Simulation summary

crystal  space group  method  remark  calculated band gap [eV]  expt.
Re2Pr3O10  C2/m  HSE06 hybrid DFT  4f levels left out  1.26  -
K2N2O5  P1  HSE06 hybrid DFT  -  4.23  -
Bi2Ca2Ra2S  I4/mmm  HSE06 hybrid DFT  -  1.00  -
SrGeSe2  P21/c  HSE06+D3  -  2.18  -
cubic Lu2Ge2O7  -  HSE06 hybrid DFT  -  5.30  -
TaCsS3  P63mc  HSE06 hybrid DFT  -  1.06  -
SiAs4Se8  F-43m  HSE06+D3  -  1.03  -
ErZr3Ir2  Pmc21  r2SCAN meta-GGA  4f levels left out  0.00  -
Zn2Na2S3  P21/c  HSE06 hybrid DFT  -  3.24  Zn2Na2S3 (C2/c): band gap 3.6 eV (powder, diffuse reflectance)
SnS2  Fd-3m  HSE06 hybrid DFT  -  2.01  SnS2 (2H polytype, hexagonal layered, P-3m1): band gap 2.48 eV (single crystal, 0 K, FTIR optical absorption)
VSc7B16  P6/mmm  r2SCAN meta-GGA  -  0.00  -
Cd3In2S6  P3m1  HSE06 hybrid DFT  -  1.48  -